Simulation summary

r²SCANh gives rhombohedral NaLa₂TaO₆ (#146) a V/N of 14.0 A^3/atom.
PBE predicts that monoclinic InZrF₇ (#4) has a V/N of 14.4 A^3/atom.
PBE predicts that Gd2Sb (I4/mmm) has a V/N of 29.2 A^3/atom.
r2SCAN predicts that orthorhombic U₃Cu₄Ge₄ (#71) has a V/N of 18.1 A^3/atom.
r2SCAN gives monoclinic Ba₃Fe₂O₈ (#12) a V/N of 15.5 A^3/atom.
r2SCAN predicts that monoclinic Zn₂B₂O₅ (#5) (spin polarization neglected) has a V/N of 13.3 A^3/atom.
HSEsol gives CuAlTe2 (Pmc21) a V/N of 26.8 A^3/atom.
r²SCAN+rVV10 gives tetragonal Na₂AuBi (#92) a V/N of 32.6 A^3/atom.
r2SCAN predicts that rhombohedral MoB₃ (#166) has a V/N of 9.1 A^3/atom.
r2SCAN gives rhombohedral NaNbF₆ (#148) a V/N of 16.6 A^3/atom.
As measured, La2Si2O7 (P-1) has a volume of 13.17 Å³/atom (diffraction). PBE predicts that monoclinic La₂Si₂O₇ (#12) has a V/N of 15.0 A^3/atom.
PBE gives Hf(SeO3)2 (P-3) a V/N of 19.1 A^3/atom.